First-principles data

Q: What does SCAN0 give for BeZnCdS2Se (P21, no. 4)?
A: The atomic volume is 20 A^3/atom.

Task: estimate the DFT-r2SCAN result for the Co-Ga compound CoGa2 (P4/mmm, no. 123).
Answer: atomic volume 15 A^3/atom

Task: estimate the OFR2 result for the Zr-Au-Cu compound Zr2AuCu (P4/mmm, no. 123).
Answer: atomic volume 18 A^3/atom

Task: estimate the DFT-PBEsol result for Ca4PtPd (C2/m).
Answer: atomic volume 31 A^3/atom

Experiment gives unstrained VPt3 (Pm-3m) a volume of 14.49 Å³/atom (diffraction).
Q: What does DFT-r2SCAN give for VPt3 (Pm-3m) (-1.5% uniaxial strain along [001])?
A: The atomic volume is 15 A^3/atom.

Task: estimate the DFT-PBEsol result for Al5AsSb4 (R3m, no. 160) (at 1 GPa).
Answer: atomic volume 28 A^3/atom

Q: What does DFT-r2SCAN give for beta-germanium nitride (at 10 GPa)?
A: The atomic volume is 12 A^3/atom.

Task: estimate the HISS result for In5AgS8 (F-43m).
Answer: atomic volume 23 A^3/atom

Task: estimate the DFT-r2SCAN result for the hafnium tungsten silicide HfWSi (Ima2, no. 46).
Answer: atomic volume 16 A^3/atom

Q: What does DFT-HSE06 give for the Sc-Zn-Al compound Sc2ZnAl3 (R-3m, no. 166) (-0.75% biaxial strain in the (0001) plane)?
A: The atomic volume is 18 A^3/atom.

Task: estimate the DFT-r2SCAN result for Ga4BSb5 (I-4m2, no. 119).
Answer: atomic volume 27 A^3/atom

Q: What does optB86b-vdW give for Be2Hg2STe3 (Pmm2, no. 25)?
A: The atomic volume is 26 A^3/atom.

Q: What does optPBE-vdW give for InAl3PSb3 (R3m, no. 160) (-3% uniaxial strain along [11-20])?
A: The atomic volume is 29 A^3/atom.

Task: estimate the DFT (LDA) result for AlB2N2P (I-4m2, no. 119).
Answer: atomic volume 9 A^3/atom

Task: estimate the DFT-HSE06 result for Mo8SiGe3 (P422, no. 89).
Answer: atomic volume 15 A^3/atom

Q: What does DFT-PBEsol give for KCd2InSe2S2 (Fmm2, no. 42)?
A: The atomic volume is 28 A^3/atom.

Task: estimate the DFT (LDA) result for the barium magnesium phosphide BaMg2P2 (I4/mmm, no. 139).
Answer: atomic volume 23 A^3/atom

Q: What does DFT-r2SCAN give for CsGeSbBr6 (P312, no. 149)?
A: The atomic volume is 41 A^3/atom.

Q: What does mBEEF give for NaCuF6 (R-3m) (at 1.5 GPa)?
A: The atomic volume is 12 A^3/atom.

In experiments on unstrained ScVO4 (I41/amd), the volume is 11.72 Å³/atom (diffraction).
Q: What does vdW-DF2 give for scheelite-type scandium vanadate (+1.5% biaxial strain in the (001) plane)?
A: The atomic volume is 11 A^3/atom.

Q: What does HISS+SOC give for the zirconium tantalum aluminum carbide ZrTaAlC (P63mc, no. 186)?
A: The atomic volume is 15 A^3/atom.

When HfN (Fm-3m) is measured, the volume is 11.53 Å³/atom (diffraction).
Q: What does PET-OMAD-S (machine-learned potential) give for hafnium nitride (P63/mmc, no. 194)?
A: The atomic volume is 11 A^3/atom.

Experimentally, unstrained CuAlO2 (R-3m) has a volume of 10.04 Å³/atom (diffraction).
Q: What does DFT-PBEsol give for delafossite copper aluminum oxide (R-3m, no. 166) (-3% biaxial strain in the (11-20) plane)?
A: The atomic volume is 10 A^3/atom.

Task: estimate the DFT-r2SCAN result for Mg3Cd2ZnSe6 (P3m1).
Answer: atomic volume 27 A^3/atom